With r2SCAN, we obtain for strontium sulfide (Sr2S3) [I41md] a cell volume per atom of 25 Å³/atom.
Calculations on hafnium zirconium nitride (HfZrN2) [P4/mmm] with LDA yield a cell volume per atom of 11 Å³/atom.
With PBEsol, we obtain for cadmium mercury zinc telluride (Cd3HgZnTe5) [P1] a cell volume per atom of 33 Å³/atom.
Calculations on barium cobalt nickel arsenide (BaCoNiAs2) [I-4m2] with PBEsol yield a cell volume per atom of 19 Å³/atom.
Calculations on 3R-MoSSe [R3m] with PET-OMAD-S+D3(BJ) (machine-learned potential) yield a cell volume per atom of 17 Å³/atom.
With PBE, we obtain for Mg2Zn4SSe5 [P3m1] a cell volume per atom of 24 Å³/atom.
With PET-OMat-S (machine-learned potential), we obtain for hexagonal Ni2P a cell volume per atom of 11 Å³/atom. When it is measured, the volume is 11.17 Å³/atom (diffraction).
Calculations on Ga2Al2PN3 [I-42m] with PET-OMat-S (machine-learned potential) yield a cell volume per atom of 13 Å³/atom.
With SevenNet-l3i5+D3(BJ) (machine-learned potential), we obtain for Sr2NF [R-3m] a cell volume per atom of 19 Å³/atom.
With PBE+D3(BJ), we obtain for orthorhombic SrCuO2 a cell volume per atom of 15 Å³/atom.
With PBEsol, we obtain for Ta3NbN4O4 [P1] a cell volume per atom of 11 Å³/atom.
Calculations on C14 ScMn2 with PET-OMat-S (machine-learned potential) yield a cell volume per atom of 14 Å³/atom.
Calculations on Sb2Te3 [R-3m] with LDA yield a cell volume per atom of 31 Å³/atom. When it is measured, the volume is 31.97 Å³/atom (302 K, diffraction).
With PBEsol, we obtain for ScBC [P63/mmc] a cell volume per atom of 9 Å³/atom.
With PBEsol, we obtain for Fe2SiP [Pmc21] a cell volume per atom of 11 Å³/atom.
With PBEsol, we obtain for gallium aluminum oxide (GaAlO3) [R3] a cell volume per atom of 10 Å³/atom.